Q: What does MACE-MPA-0 (machine-learned potential) give for CaAl2PbO6 in P4/mmm?
A: The incompressibility is 129 GPa.

Q: What does WC give for Cu (copper) (remark: doubtful)?
A: The incompressibility is 176 GPa.
Experimentally, it has a bulk modulus of 137 GPa.